| crystal | symmetry | system | functional | remark | resistivity at 300 K [μΩ cm] | measured |
|---|---|---|---|---|---|---|
| L12 NbRh3 | - | - | r²SCAN | - | 8.6 | - |
| CuMo3 | Pm-3m, cubic | - | PBEsol | - | 10.6 | - |
| B2 LuAu | Pm-3m | +3% biaxial strain in the (001) plane | PBEsol | - | 20.6 | - |
| rocksalt scandium monosulphide | Fm-3m, cubic | biaxially strained by +3% in the (111) plane | PBEsol | doubtful | 35.2 | unstrained ScS (Fm-3m): resistivity = 20 μΩ cm (300 K) |
| ε-dititanium nitride | P42/mnm, tetragonal | - | PBEsol | - | 21.0 | - |
| purple plague (gold dialuminide) | - | +1.6% equibiaxial strain in (110), other strain components zero | PBEsol | - | 6.2 | unstrained AuAl2 (Fm-3m): resistivity = 8 μΩ cm (295 K, quoted from Jan et al.) |
| In3Pd2 | P-3m1, trigonal | - | PBEsol | - | 9.1 | - |
| B2 ruthenium monoaluminide | - | biaxially strained by -2.25% in the (111) plane | PBEsol | - | 6.3 | unstrained RuAl (Pm-3m): resistivity = 14.3 μΩ cm (polycrystal, 300 K, van der Pauw) |
| rock-salt LaS | Fm-3m | +2% biaxial strain in the (001) plane | PBEsol | - | 16.0 | unstrained LaS (NaCl type, Fm-3m): resistivity = 30 μΩ cm |
| bcc elemental rubidium | - | biaxially strained by +2.4% in the (111) plane | r²SCAN | - | 6.2 | unstrained Rb (bcc, Im-3m): resistivity = 12.5 μΩ cm (293.15 K) |
| C2MoTi | P-3m1, trigonal | - | r²SCAN | - | 69.6 | - |
| N2TiZr | P-6m2, hexagonal | - | r²SCAN | - | 20.6 | - |